DFT results

At the DFT (PBE) level, Ta2W3N5 in P-6m2, #187 shows a unit cell dimension a of 2.908 Å and a length of lattice vector c of 14.48 Å.
At the DFT (LDA) level, a free-standing 2D crystal of ZrSnSe3S shows a density of states within about 0.4 eV of the Fermi energy of 0.187 states/eV per atom and a mixing energy relative to isostructural ZrSnSe4 and ZrSnS4 sheets of 3.122 meV atom⁻¹.
At the hybrid DFT (HSE06) level, titanium orthosilicate (010) in Pmc21, #26 (15.3 Å slab) shows a valence band maximum below the vacuum level of 7.58 eV.
At the DFT (PBE) level, a substitutional Ga impurity at the Au site in Mg3Au in P63/mmc, #194 (1-in-8 replacement) shows a density of states within about 0.4 eV of the Fermi energy of 0.282 states/eV per atom.
At the DFT (PBEsol) level, Sn2GeSiO8 in P-1, #2 shows a directionally averaged hole effective mass (harmonic mean) of 1.421 m₀ and a mixing energy relative to Ge3SiO8 and Sn3SiO8 in the C2/m structure of 12.53 meV atom⁻¹.
At the PBE0@PBE level, orthorhombic magnesium germanium nitride (010) in Pna21, #33 (10.0 Å slab) shows a calculated direct gap Eg,dir of 4.147 eV. Experiment gives MgGeN2 (Pna21) a band gap of 4.28 eV (film, optical transmittance).
At the PET-MAD-S 1.6 (machine-learned potential) level, CdMg3SeS3 in Pmm2, #25 shows a K0 of 56 GPa.
According to PBEsol+D3, a free-standing 2D crystal of Bi3SbTe6 has a valence band maximum below the vacuum level of 5.33 eV.